DFT results

formula  space group  case  method  remark  highest phonon wavenumber at q = 0 (without LO–TO splitting) [cm^-1]  measured
rock-salt TaC  -  external pressure of 10 GPa  r2SCAN  without LO-TO splitting  555  -
Y₂Al₂BN₅  R3m, No. 160  -  PET-MAD-S 1.6 (machine-learned potential)  without LO-TO splitting  1126  -
BaSn2P2  I4/mmm  -  PET-MAD-S 1.6 (machine-learned potential)  without LO-TO splitting  185  -
InAs  -  -2% isotropic strain within the (001) plane  PBEsol  doubtful: the smearing may have much effect on the result; without LO-TO splitting  215  unstrained InAs (F-43m): highest zone-centre phonon = 217 cm⁻¹ (at room temperature, by Raman scattering)
cristobalite-type BAsO₄  -  +1.5% biaxial (110) strain at constant perpendicular cell length  PBEsol  without LO-TO splitting  941  -
PdVGeSi  Pm, No. 6  -  PET-OMat-S (machine-learned potential)  without LO-TO splitting  383  -
CuBS₂  I4̄2d, No. 122  -  PBEsol  without LO-TO splitting  658  -
AuLi₂AsSe₄  P4̄2m, No. 111  at the lattice parameters of AuLi₂AsS₄  PBEsol  without LO-TO splitting  480  -
LuBi₂O₄Cl  P4/mmm, No. 123  -0.5% isotropic strain within the (001) plane  PBE  without LO-TO splitting  540  -
K₂TaNbO₆  P4/mmm, No. 123  -  PBEsol  without LO-TO splitting  833  -
NbBi  I4₁md, No. 109  +0.8% isotropic strain within the (001) plane  LDA  without LO-TO splitting  210  -
AuAgPdSn  P3m1, No. 156  -  SevenNet-l3i5 (machine-learned potential)  without LO-TO splitting  184  -
Ga₃PAs₂  P3m1, No. 156  -  PET-MAD-S 1.6 (machine-learned potential)  without LO-TO splitting  348  -
rhombohedral MoSe₂  -  -  rVV10  without LO-TO splitting  327  MoSe2 (bilayer, P63/mmc): highest zone-centre phonon = 354 cm⁻¹ (few layers, 2 layers, 4 K, near-resonant Raman)
VSe₂  P3̄m1, No. 164  -  PBE+D3(BJ)  not the ground state; without LO-TO splitting  349  -
AlTaO₄  P4̄m2, No. 115  -  PBE  without LO-TO splitting  747  -
LuDyFe₄  F4̄3m, No. 216  -  MACE-MPA-0 (machine-learned potential)  without LO-TO splitting  249  -
Li2PdI6  I4/mmm  -  PET-OMat-S (machine-learned potential)  without LO-TO splitting  209  -
ordered AlP₀.₅Sb₀.₅  R3m, No. 160  -  PBE  without LO-TO splitting  409  -
Mn₆RuPtC₂  P4/mmm, No. 123  -  SevenNet-l3i5 (machine-learned potential)  without LO-TO splitting  866  -
CuCo₃  R3̄m, No. 166  -  PET-OMat-S (machine-learned potential)  without LO-TO splitting  269  -
CoNiPCl  P3m1, No. 156  -  PET-OMat-S (machine-learned potential)  without LO-TO splitting  423  -
chalcopyrite AgGaSe₂  -  -  MACE-MPA-0 (machine-learned potential)  without LO-TO splitting  215  highest zone-centre phonon = 254.8 cm⁻¹ (Raman scattering)
In2Ga3P4As  Imm2  -  PET-OMat-S+D3(BJ) (machine-learned potential)  without LO-TO splitting  360  -